Task: estimate the AM05 result for Ti2MoCu [Fm-3m, No. 225].
Answer: cell volume per atom 14.5 Å³/atom

Task: estimate the r2SCAN+D3(BJ) result for Ga2TaAsO8 [Cmmm, No. 65].
Answer: cell volume per atom 10.1 Å³/atom

Task: estimate the WC result for YRuIn5 [P4/mmm].
Answer: cell volume per atom 22.3 Å³/atom

Task: estimate the PET-MAD-S 1.6 (machine-learned potential) result for ZnHfF6 [Fm-3m, No. 225].
Answer: cell volume per atom 16.2 Å³/atom

Task: estimate the DFT-r2SCAN result for MgHg2Zn3S6 [P3m1, No. 156] (at 1.5 GPa).
Answer: cell volume per atom 21.6 Å³/atom

Q: What does SOGGA give for Mg2ScSn [P4/mmm, No. 123]?
A: The cell volume per atom is 21.2 Å³/atom.

Task: estimate the rigid-ion Morse (force field) result for cubic CaTiO3.
Answer: cell volume per atom 11.4 Å³/atom
Measurements on CaTiO3 (Pnma) find a volume of 11.18 Å³/atom (diffraction).

Q: What does DFT-r2SCAN give for Zr4PdAg [P4/mmm, No. 123]?
A: The cell volume per atom is 20.7 Å³/atom.